(100) orthorhombic Al2NiY surface (Cmmm), 10.4-Å-thick slab; HSE; work function 4.2 eV
monoclinic Al23O36Rh (Cm); HSE; calculated widest gap near the Fermi level 4.737 eV; calculated gap between filled and empty levels 4.737 eV
CuAu5Sn4 (I4), (110) surface, 5.9 Å film; PET-MAD-S 1.6 (machine-learned potential); surface energy 0.5 J/m2
LuCu6O8 (I4/mmm), Se substituting for O, 1 in 16; GGA-PBEsol; density of states within about 0.4 eV of the Fermi level 0.432 states/eV per atom
rhombohedral yttrium oxide (R-3c); MACE-MPA-0 (machine-learned potential); bulk modulus 134 GPa [experiment: Y2O3 (C-type cubic bixbyite, Ia-3): bulk modulus = 147 GPa (powder, high-pressure XRD)]
Ga4Se3S (C2/m), sheet, 2 layers; rVV10; electron effective mass 0.14 m_e
Zr3Ta3Al2C4 (P3m1), Zn substituting for Al (next to 6 Al, 3 Ta and 3 Zr), 1 in 6; r²SCAN; density of states within about 0.4 eV of the Fermi level 0.321 states/eV per atom
trigonal Mg3RuZn8 (P3m1), point defect Sn_Mg (next to 1 Mg, 3 Ru and 12 Zn), 1-in-9 replacement; GGA-PBEsol; density of states within about 0.4 eV of the Fermi level 0.260 states/eV per atom
trigonal Ba2Rh (P-3m1); mBEEF; density of states within about 0.2 eV of the Fermi level 0.684 states/eV per atom; mean Fermi velocity 4.279 10⁵ m/s
HfZrSSe3 (Cm); SCAN (remark: doubtful); electron effective mass 0.53 m_e
(100) tetragonal CoTi2 surface (I4/mcm), 5.8-Å-thick slab; r²SCAN; surface energy 2.4 J/m2
tetragonal Al5PdZr (P4/mmm), point defect Ni_Pd, 1-in-4 replacement; r²SCAN; lattice constant a 4.191 Å; lattice constant c 6.726 Å; mean distance from the doped site to its 8 nearest neighbours 2.446 Å; change in volume per atom -1.463 %